| crystal | symmetry | case | functional | remark | result | observed |
|---|---|---|---|---|---|---|
| WSe₂ (2H polytype, P63/mmc) containing 5.0×10²⁰ Nb atoms per cm³ on 3.12% of its W lattice sites | - | bulk layered crystal, periodic array of neutral dopants, at the undoped r2SCAN+rVV10 lattice, no spin-orbit coupling | r2SCAN on r2SCAN+rVV10 geometries | not checked against measurements | ratio of free-hole concentration to dopant concentration 1 | - |
| Ti adatom on free-standing single-layer hexagonal BN with a four-atom vacancy (one N plus its three nearest neighbours) and 6 O-substituted rim atoms | - | where it lands, in a periodic sheet of 68 atoms | HSE06+rVV10 on r2SCAN+rVV10 geometries | - | highest occupied level relative to vacuum on the atom side -3.12 eV; E_LUMO − E_vac (atom side) -1.32 eV | - |
| H interstitial in amorphous InGaZnO₄ | - | 168-atom sample no. 3, Fermi level at the conduction band minimum, against ½H2 | HISS | a learned potential made the glass; not checked against measurements | formation energy at the most stable site in charge state +1 -1.14 eV; formation energy E_f at the most favorable site for charge -1, with the -1 state restricted to the hydride 0.09 eV | - |
| alpha-quartz SiO2 | P3221 | F on O's site next to a vacancy of Si, charge -2, spin 1/2, about C1 symmetry, nucleus: O with 1 Si at 1.60 Å, with the most spin | PBEsol on HSE06 geometries | HSE06, which gave the structure, may spread the hole too far | isotropic hyperfine parameter a for ¹⁷O -53.5 MHz; electron–nuclear dipolar coupling constant T for ¹⁷O (A∥ = A_iso + 2T) -84.6 MHz; oxygen-17 quadrupole coupling constant (QCC) -8.44 MHz; site spin magnetisation (Voronoi-cell integration) 0.565 electrons | - |
| alpha-silicon nitride | - | aluminum at an interstitial site (Alᵢ) | r2SCAN with HSE06 band edges | a lower state may be missing; the host's gap may be too narrow | charge-state transition level (2-/3-) referenced to the VBM 5.02 eV; charge-state transition level (2-/3-) under the CBM 1.11 eV | - |
| CuAu-ordered GaAlAs₂ | - | silver at an interstitial site (Agᵢ), an ordered alloy | hybrid DFT (HSE06) | the guest may have taken a host atom's site | d_min(Ag–As), q = -1 2.43 Å | - |
| Cl in place of one N atom 2.1 Å below the TiN(100) surface | - | - | rev-vdW-DF2 | - | signed vertical distance of Cl above the clean slab's top atoms -2.01 Å; Cl offset from the lattice site 0.14 Å; distance between Cl and the closest Ti atom 2.33 Å; net charge on chlorine (Bader partitioning) -0.85 e; maximum host-atom displacement 0.49 Å | - |
| CHCCCH adsorbed on Si-terminated IrSi(011) (axes b < a < c) | - | - | r2SCAN+rVV10//rev-vdW-DF2 | the same calculation in rev-vdW-DF2 missed its lab check | energy of adsorption (negative = exothermic) -3.50 eV; formation energy relative to CH₄(g) and H₂(g) 6.23 eV | - |
| otherwise H-saturated Si(110) surface | - | band of the antisymmetric Si-H stretch of SiH2 bonded to Cl and Si (one mode per cell) at the reacting site after the step SiH2Cl2(g) → SiH2Cl* + Cl* (at two bonded surface atoms (bare Si and bare Si)), 1.3 nm² cell | rev-vdW-DF2 | the product may have lower forms | harmonic vibrational wavenumber ν̃ 2167 cm-1 | - |
| gas-phase dissociation HfF3(NMe2)⁺ → HfF2(NMe2)⁺ + F | - | - | ωB97M-V//ωB97X-D3(BJ) | not checked against measurements; a structure keeps a stray imaginary mode | dissociation energy (T = 0 K) 5.18 eV | - |
| face-centered cubic platinum | - | manganese at a substitutional site (MnPt) | DFT (PBEsol) | - | on-site magnetic moment of the solute 3.6 μ_B; ΔM_tot (defective minus pristine cell) 4.3 μ_B | - |
| gaseous Hf(NMe2) | - | name: (dimethylamido)hafnium | binary-encounter-Bethe (BEB) theory on Hartree-Fock orbitals with an ωB97M-V threshold | not checked against measurements; Hartree-Fock's electronic state may differ from DFT's | electron-impact TICS at 8 eV 1.21 Å²; electron-impact TICS at 10 eV 2.71 Å²; electron-impact TICS at 12 eV 4.09 Å²; electron-impact TICS at 15 eV 5.81 Å²; electron-impact TICS at 20 eV 8.51 Å²; electron-impact TICS at 30 eV 11.8 Å² | - |
| hydroxylated (1̄11) face of monoclinic-phase HfO₂ with singly coordinated OH at 2.3 nm⁻² and bridging OH at 2.3 nm⁻² | - | band of the torsion of OH bonded to Hf (mixed with the motion of the slab's own bonds; one mode per cell) at the reacting site before the step O-H* + WF6 → O-WF5* + HF, 1.3 nm² cell | DFT (PBEsol) | not checked against measurements; less sure, as it couples to atoms that were held | infrared intensity I⊥ (per cell, field perpendicular to the surface plane) 29 km/mol | - |
| one Pt atom on free-standing pristine monolayer 1T-TiS2 | - | - | r2SCAN+rVV10 | not checked against measurements | activation energy for penetration of the sheet from the site where it lands 1.93 eV | - |
| gas-phase abstraction from TiBr₄ by CH₃ to form TiBr₃ and CH₃Br | - | - | transition-state theory with Eckart tunneling on PBE0-D3(BJ)//ωB97X-D3(BJ) | not checked against measurements | log10(k∞/cm³ molecule⁻¹ s⁻¹) at 100 °C -14.2; log10(k∞/cm³ molecule⁻¹ s⁻¹) at 200 °C -13.7; log10(k∞/cm³ molecule⁻¹ s⁻¹) at 300 °C -13.3; log10(k∞/cm³ molecule⁻¹ s⁻¹) at 400 °C -13.1 | - |
| amorphous Al2O3 with 7.2 OH per nm² | - | reaction O-H* + MoO2Cl2 → O-MoO2Cl* + HCl at a full inhibitor layer of 1,2-ethanedithiol (bound by ethanedithiol + OH* → C2H5S2* + H2O; 2.7 per nm²), less one molecule per cell,, 1.11 nm² cell, gas at 10 Pa | transition-state theory on optB88-vdW//r2SCAN+rVV10 | not checked against measurements; one patch of a glass that a learned potential made; the slab has a lower form; with estimated vibrations | lg(r_net / s⁻¹) per site, competing pathways excluded, T = 250 °C 2.4; lg(r_net / s⁻¹) per site, competing pathways excluded, T = 400 °C 1.7; lg(r_net / s⁻¹) per site, competing pathways excluded, T = 550 °C 1.1 | - |
| P at a subsurface interstitial site of Si-terminated tetragonal MoSi₂(112) | - | 1.2 P atoms/nm², most stable site 2.15 to 4.3 Å deep | rev-vdW-DF2 | metastable, as a structure with a displaced host atom lies over 1 eV lower | signed vertical distance of P above the clean slab's top atoms -3.91 Å; distance between P and the closest Si atom 2.16 Å; distance between P and the closest Mo atom 2.23 Å; net charge on phosphorus (Bader partitioning) -1.46 e | - |
| amorphous indium gallium zinc oxide with an atomic ratio of In:Ga:Zn = 2:1:1 | - | Zn atom (bonded to 4 O at 1.86 to 2.09 Å), defect-free, quenched sample 6 | LAK on r2SCAN geometries | such values missed their lab check; a learned potential made the glass | electric quadrupole interaction constant C_Q(⁶⁷Zn) -36.7 MHz | - |
| ruthenium interstitial in amorphous HfAl₂O₅ | - | charge 0, mean over cells | DFT (r2SCAN) | a learned potential made the glass | Bader charge of Ru in the initial state of the migration 0.24 e; initial-state total magnetic moment for migration 0 μ_B; minimum Ru–neighbour separation at the beginning of the migration path 2.01 Å; network deformation energy of the glass in the initial configuration of the diffusion hop 2.71 eV | - |
| pristine Ru(0001) | - | reaction HfCp(OMe)3 → Hf(C5H5)(OMe)2* + OMe* (HfCp(OMe)3 = (cyclopentadienyl)trimethoxohafnium) at a full inhibitor layer of acetic acid (bound by AcOH → C2H3O2* + ½ H2; 7.6 per nm²), less one molecule per cell,, 1.57 nm² cell, gas at 10 Pa | transition-state theory on optB88-vdW//r2SCAN+rVV10 | not checked against measurements; a product has no bond to the surface, and might desorb; an unconfirmed saddle; the inhibitors move aside, over an unknown barrier; the product can fall back, so it assumes a further step that takes 1 s; with estimated vibrations | lg(r_net / s⁻¹) per site, competing pathways excluded, T = 150 °C -18.7; lg(r_net / s⁻¹) per site, competing pathways excluded, T = 250 °C -16.2; lg(r_net / s⁻¹) per site, competing pathways excluded, T = 350 °C -14.6 | - |
| Ni₈Bi₈SI | P4, no. 75 | - | DFT (r2SCAN) | - | unit cell dimension a 9.942 Å; unit cell dimension c 4.188 Å | a = 9.774, c = 4.197 Å (293 K, diffraction) |
| clean RuAl(110) | - | surface Al atom (bonded to 6 Ru and 4 Al, and to C of the adsorbate; level with the adsorbate-free surface's top heavy atom) beside reacted Pt(MeCp)Me3 (split into C8H12Pt (on Al and Ru), CH3 (on Al and Ru) and H (on Ru)), coverage 1.00 per nm² | r2SCAN ΔSCF on r2SCAN+rVV10 geometries | its lab check passed, but had no case like this; its calibration, in a metal, may not carry over; other products may be lower | aluminum 2p3/2 electron binding energy below the Fermi level after calibration against a single experimental peak 72.22 eV | - |
| NH₂ on hydroxylated anatase TiO₂(001) with 4.7 terminal OH per nm² | - | coverage 0.78 per nm², intact | r2SCAN+rVV10 | the real surface's reconstruction is left out | adsorbate net charge from Bader analysis 0.07 e; VL shift upon adsorption -0.45 eV; modulus of the adsorbate's Hirshfeld-projected spin magnetic moment 0.91 μ_B | - |
| Mo₂CoB₂ | Immm, no. 71 | - | r2SCAN+SOC + Boltzmann transport | the same calculation in r2SCAN missed its lab check | ρa(673 K), phonon-limited 56.3 μΩ cm; electron-phonon resistivity at 673 K along [010] 41.3 μΩ cm; ρph along the c axis at 673 K 72.0 μΩ cm; average electrical resistivity over crystal directions at 673 K, phonon scattering only 53.7 μΩ cm | - |
| bare Cu(111) surface | - | Cl atom (bonded to 3 Cu of the surface) of the adsorbed product of the step SiH2Cl2 → SiH2Cl* + Cl*, coverage 1.14 per nm² | r2SCAN+rVV10 | the product may have lower forms | shortest Cl–Cu_surf bond distance 2.36 Å; longest adsorbate–surface Cl–Cu bond 2.37 Å; height h above the top non-H atom of the adsorbate-free slab 1.9 Å | - |
| single Mn atom on freestanding 1T-ZrS₂ monolayer with one S vacancy in the top S layer | - | - | HSE06+rVV10 on r2SCAN+rVV10 geometries | not checked against measurements | crossing barrier from the upper face to the lower face, with the landed adatom as initial state 1.94 eV; crossing barrier from the lower face to the upper face, with the landed adatom as initial state 2.01 eV | - |
| self-trapped holes (a peroxide at charge +2) in amorphous In-Ga oxide (In:Ga = 2:1) | - | on atoms within a few Å of an O site at the top of the valence band, originally bonded to Ga at 1.88 Å, In at 2.09 Å, In at 2.55 Å | hybrid DFT (HSE06) | a learned potential made the glass; not checked against measurements, and a related check on crystals missed; a single hole may be bound too weakly; one site in one model | charge-state transition level (2+/+) under the CBM 0.78 eV; charge-state transition level (+/0) under the CBM 1.51 eV; charge-state transition level (2+/+) referenced to the VBM 1.54 eV; charge-state transition level (+/0) referenced to the VBM 0.82 eV | - |
| 0.5 ML O(3-fold hollow)/Mo(110)-(2×1) | - | N atom (in H6NSi3; bonded to 3 Si) of reacted trisilylamine (split into H6NSi3 (on Mo and O) and 3 × H (on Mo)), coverage 0.89 per nm² | PBEsol ΔSCF on r2SCAN+rVV10 geometries | not checked against measurements; other products may be lower | work-function-corrected N 1s binding energy shift vs. N with 3 bonded Si neighbours in SiH₃(NSi₂H₆) vapour (Φ of the adsorbate-free surface added) -1.08 eV | - |
| N in an interstitial site at the commensurate IrAl(110)/TaN(0001) interface, TaN in the WC-type structure with Ta termination | - | most stable site, one solute atom per 1.14 nm², matched at 9:16 surface cells, rotated by 5.9°, TaN strained by -0.4% and -4.2% | DFT (r2SCAN) | an idealized interface, with no sites tried inside the TaN | minimum N-Al distance from the solute 1.87 Å; minimum N-Ta distance from the solute 2.03 Å; minimum N-Ir distance from the solute 2.09 Å; N solute charge from Bader analysis -1.80 e; N solute Voronoi volume 9.3 Å3 | - |
| gaseous MoOBr | - | name: bromooxomolybdenum | r2SCAN-D4//ωB97X-D3(BJ) | not checked against measurements | vertical ionisation energy (VIE) 8.42 eV; adiabatic ionization energy (AIE) 8.24 eV; vertical electron affinity EA_v 1.24 eV | - |
| a single H adatom on Al(111) | - | - | DFT (PBEsol) | not checked against measurements | E_ads (vs. isolated atom, negative = bound) -2.212 eV | - |
| Sb substituting for Si at the coincidence interface of Si-terminated CoSi2(111) with β-Si3N4(0001) | - | one solute atom per 0.49 nm², matched at 4:1 surface cells, rotated by 0°, Si3N4 strained by -1.2% and -1.2% | DFT (r2SCAN) | this method missed its lab check; an idealized interface, with no sites tried inside the Si3N4; the fracture surfaces are metastable | Rice-Wang change in cleavage work per impurity atom (negative when embrittling), impurity left on the CoSi₂ side of the cleaved interface -2.18 eV; change in ideal work of separation per unit area on solute segregation, solute remaining on the CoSi₂ surface -0.71 J m-2 | - |